Simulation summary

| compound | symmetry | case | experiment | method | remark | result |
|---|---|---|---|---|---|---|
| ordered Hf0.5Zr0.5O2 | Pc, No. 7 | substitutional La impurity at the Zr site, sublattice concentration 1/4 | - | r2SCAN | - | net spin moment of the cell 1 μB; largest spin moment on one atom 0.519 μB |
| guanajuatite (bismuth selenide) | - | (001) surface, thickness t = 11.4 Å | - | HSE06@PBE | - | ionization energy 5.93 eV |
| InAl2P2As | P3m1 | (11-20) surface, 6.0 Å film | - | r2SCAN | doubtful: it includes the strain energy of another functional's geometry | surface energy 0.88 J/m2 |
| thorium titanate (ThTi2O6) | C2/c, No. 15 | substitutional In impurity at the Ti site, 25% In doping | - | r2SCAN | - | calculated widest gap near the Fermi level 2.778 eV; calculated gap between filled and empty levels 0.556 eV |
| GaInSSe | R3m, No. 160 | isolated sheet, 1-layer-thick film | - | PBE+D3 | doubtful | ionization energy 5.80 eV |
| MnCs2HF5 | I4mm, No. 107 | - | - | PBEsol | - | density 4.018 g/cm³; mean distance to the nearest neighbour 2.060 Å; lattice constant a 6.284 Å; lattice constant c 8.724 Å; mean distance from F to its nearest neighbour 1.835 Å; mean distance from H to its nearest neighbour 1.580 Å |
| Na2CdPb | F-43m | (110) surface, 10.6 Å film | - | WC | - | work function 2.61 eV |
| ordered Ge0.25Si0.75 | P3m1, No. 156 | substitutional Al impurity at the Ge site, -1.5% (0001) epitaxial strain, dopant fraction 1/9 | - | PBE | doubtful | calculated widest gap near the Fermi level 0.313 eV; calculated gap between filled and empty levels 0.000 eV |
| CdAg2Li | Fm-3m, No. 225 | (110) surface, thickness t = 6.9 Å | - | r²SCAN+D4 | doubtful | density of states within about 0.2 eV of the Fermi level 0.360 states/eV per atom |
| SnHf2S3O3 | - | isolated sheet | - | RPBE | doubtful | ionization energy 5.71 eV |
| WSiGe | Pmmn, No. 59 | substitutional Zr impurity at the W site (next to 6 Ge and 4 Si), sublattice concentration 1/8 | - | PBEsol | - | density of states within about 0.4 eV of the Fermi level 0.254 states/eV per atom |
| W2C | P-31m | - | - | PBE | - | density of states within about 0.4 eV of the Fermi level 0.557 states/eV per atom |
| ordered AlP0.6As0.4 | R3m, No. 160 | (11-20) surface, thickness t = 4.0 Å | - | LDA | - | electron affinity 3.81 eV |
| Ni2CdPb | P-6m2 | - | - | PBE | - | volume 18.3 Å³/atom |
| Sn2Ti3Sb2 | C2/m, No. 12 | (100) surface, thickness t = 13.1 Å | - | PBE | - | surface energy 1.33 J/m2 |
| Cu3Co2 | Immm, No. 71 | (001) surface, thickness t = 6.3 Å | - | LDA | - | work function 4.02 eV |
| Hf2SnSiO8 | Imm2, No. 44 | neutral O vacancy (site 4 of 4), 24-site supercell | - | PBEsol | - | mean outward shift of the defect site's first shell of neighbours -0.102 Å; largest shift of a host atom 0.805 Å |
| titanium dioxide (TiO2) | Imma, No. 74 | substitutional N impurity at the O site (site 1 of 2), 12.5% N doping, +3% biaxial strain in the (100) plane | undoped TiO2 (anatase, I41/amd): band gap = 3.15 eV | WC | - | calculated widest gap near the Fermi level 0.798 eV; calculated gap between filled and empty levels 0.038 eV |
| Sb2OTe2 | C2/m, No. 12 | isolated sheet, 2 layers thick | - | HSE06 | - | calculated smallest direct gap 0.817 eV |
| Cs6OBr3Cl | R-3c, No. 167 | - | - | PBEsol | - | calculated band gap 2.07 eV |
| tantalum pentoxide (Ta2O5) | Pbam, No. 55 | - | Ta2O5 (Pmmm): volume = 12.73 Å³/atom (diffraction) | PBE | - | volume 17.8 Å³/atom |
| gallium arsenide (GaAs) | - | (110) surface, thickness t = 12.2 Å | surface energy = 0.86 J/m² (zinc-blende, (110) face) | PBEsol | doubtful: it includes the strain energy of another functional's geometry | surface energy 0.73 J/m2 |
| rock-salt CaSe | Fm-3m | (001) surface, 14.9 Å film | CaSe (Fm-3m): electron affinity = 2.32 eV (temperature dependence of conductivity and thermionic emission) | PBE | - | electron affinity 2.61 eV |
| TiGeO4 | Cmmm | - | - | PBEsol | - | formation energy -2.44 eV/atom |